Formula & Space group & Case & Functional & Remark & Result & observed \\
\hline
Cs2Zn3Zr2S8 & P-1 & - & MACE-MPA-0+D3(BJ) (machine-learned potential) & - & volume 26.5 Å³/atom & - \\
Mg2YCo2 & I4/mmm & - & r2SCAN+SOC & - & density of states within about 0.2 eV of the Fermi level 0.838 states/eV per atom; largest spin moment on one atom 1.632 μB; largest orbital moment on one atom, in size 0.102 μB & - \\
Sr2Hf3S8 & C2/m & at 6 GPa & r²SCAN & - & computed band gap 1.85 eV & - \\
Mg3ZnSeTe3 & Cm & (100)-plane biaxial strain: +0.75% & PET-OMAD-S (machine-learned potential) & without LO-TO splitting & highest zone-center phonon 282 cm-1 & - \\
Ti2IrNi3 & R-3m & - & AM05 & - & computed band gap 0.00 eV & - \\
ordered W0.75Mo0.25S2 & P-6m2 & - & GFN1-xTB (tight binding) & doubtful: it relaxed to a cell whose proportions differ from the given one's by over 8%; without LO-TO splitting & highest zone-center phonon 450 cm-1 & - \\
V2Cu2C & R-3m & - & optB86b-vdW & - & volume 11.6 Å³/atom & - \\
CdTlF6 & P-1 & - & BEEF-vdW & - & density of states within about 0.2 eV of the Fermi level 1.334 states/eV per atom & - \\
SrPdSb & P-6m2 & +3% strain applied along the [1-100] axis & r²SCAN & - & volume 27.4 Å³/atom & - \\
CdSbS2Br & C2/m & - & r²SCAN & - & volume 25.3 Å³/atom & volume 24.56 Å³/atom (293 K, diffraction) \\
YInSe3 & R3c & - & r²SCAN & - & hole mass (harmonic mean over directions) 0.751 m_e & - \\
BeCd3Se2Te2 & Cmm2 & - & GGA-PBEsol & - & lowest optical phonon at the zone centre (negative if imaginary) 35.53 cm⁻¹ & - \\
TiV2Ru & F-43m & under 9 GPa & N12 & without LO-TO splitting & highest zone-center phonon 310 cm-1 & - \\
C15 TaCr2 & - & (111)-plane biaxial strain: +1.5% & PET-OMat-S (machine-learned potential) & - & energy relative to the unstrained cell 6.359 meV/atom; mean in-plane stress, positive in tension 4.848 GPa & - \\
CrZnAl2 & I-4m2 & - & WC & - & volume 13.4 Å³/atom & - \\
Y2Ni2GeSi & P-6m2 & - & GGA-PBEsol & without LO-TO splitting & highest zone-center phonon 323 cm-1 & - \\
HfZrPtTeS5 & Cm & - & r2SCAN+rVV10 & - & computed band gap 0.00 eV & - \\
Mg3S2Se & Immm & - & rVV10 & - & volume 19.0 Å³/atom & - \\
NaLiCdO2 & C2/m & (001)-plane biaxial strain: +0.75% & r²SCAN & without LO-TO splitting & highest zone-center phonon 556 cm-1 & - \\
Hf2Pt3 & I4/mmm & - & HSE & - & formation energy -1.27 eV/atom & - \\
Mg3ZnO2S2 & C2 & - & SevenNet-l3i5+D3(BJ) (machine-learned potential) & - & formation energy -1.78 eV/atom & - \\
zinc oxide (ZnO) & P63mc & - & PET-OMat-S (machine-learned potential) & without LO-TO splitting & highest zone-center phonon 522 cm-1 & - \\
RuPt3 & Pmmm & - & DFT-LDA & - & formation energy 0.01 eV/atom & - \\
Zr5Ru & Cmmm & - & r2SCAN+SOC & - & density of states within about 0.2 eV of the Fermi level 0.977 states/eV per atom & - \\